Crystal; Space group; Case; Functional; Result; expt.
IrBiS; P213, no. 198; Sn on the Bi site (Sn_Bi), 1 of 16 replaced; r2SCAN meta-GGA; "calculated largest E_g near the Fermi energy 0.891 eV; calculated E_gap (HOMO-LUMO) 0.000 eV"; -
InGa2Al3Sb6; Pm, no. 6; Zn on the Ga site (Zn_Ga) (site 1 of 2), 1 of 8 replaced; SG4; "calculated largest E_g near the Fermi energy 0.561 eV; calculated E_gap (HOMO-LUMO) 0.000 eV"; -
RbZnInAs2; C2/m, no. 12; Cd on the Zn site (Cd_Zn), 1 of 6 replaced; HSE06 hybrid DFT; "calculated largest E_g near the Fermi energy 0.963 eV; calculated E_gap (HOMO-LUMO) 0.963 eV"; -
cubic HgTe; F-43m, no. 216; P on the Hg site (P_Hg), 1 of 16 replaced; DFT-LDA; "calculated largest E_g near the Fermi energy 0.266 eV; calculated E_gap (HOMO-LUMO) 0.000 eV"; undoped HgTe (F-43m): band gap 0 eV (a semimetal, at an unstated temperature)
HfSn2Se6; P-3m1, no. 164; neutral Se vacancy (V_Se) (site 3 of 3), 36-atom simulation cell; HISS; "calculated largest E_g near the Fermi energy 0.885 eV; calculated E_gap (HOMO-LUMO) 0.885 eV"; -
Cu3Ga3Se2Te4; C2; Ni substituting for Cu (site 3 of 3), 8.33% Ni; HSE06 hybrid DFT; "calculated largest E_g near the Fermi energy 1.185 eV; calculated E_gap (HOMO-LUMO) 1.185 eV; net spin magnetic moment per cell 1 μB; maximum site-projected spin moment 0.954 μB"; -
BaAl4SeS6; P1, no. 1; large pair separation; r2SCAN meta-GGA; "calculated largest E_g near the Fermi energy 3.405 eV; calculated E_gap (HOMO-LUMO) 3.405 eV"; -
HfSnTe4; Cmc21; neutral Xe interstitial, 36-atom cell; optB88-vdW; "calculated largest E_g near the Fermi energy 0.322 eV; calculated E_gap (HOMO-LUMO) 0.322 eV"; -